Pt₂Pd₆GeSi₇ (Pm) | PBE | density of states within about 0.4 eV of the Fermi level: 0.287 states/eV per atom
K2Pb2Si2O7 (P-3) | r2SCAN | mean electron effective mass: 0.56 m_e
MnMgF₄ (Cmmm), neutral fluorine vacancy (V_F) (next to 1 Mg and 2 Mn), vs. pure elements, 24 atoms/cell | PBE | formation energy: 5.52 eV
CuSrO₂(001) (Cmcm), 4.0 Å thick | optB86b-vdW | calculated smallest direct gap: 0.501 eV; vs experimental value: CuSrO2 (Cmcm): optical gap = 1.42 eV (roughly, for light polarised along the Cu–O chains, at 300 K, by optical absorption and photoreflectance, on a single crystal)
fcc Ir, neutral oxygen in an interstitial position (Oᵢ), 27-atom supercell | PBE | density of states within about 0.4 eV of the Fermi level: 0.965 states/eV per atom
Nb₄Li₃NaN₈ (R3̄m) | MACE-MPA-0 (machine-learned potential) | volume: 11.2 Å³/atom
LaSe, thin (110)-oriented layer, around 8 Å in thickness | PBEsol | work function: 2.53 eV
BaSb₂O₆ (P3̄1m), neutral hydrogen in an interstitial position (Hᵢ), 27-atom supercell | PBEsol+D3(BJ) | calculated widest gap near the Fermi level: 2.783 eV | calculated gap between filled and empty levels: 0.000 eV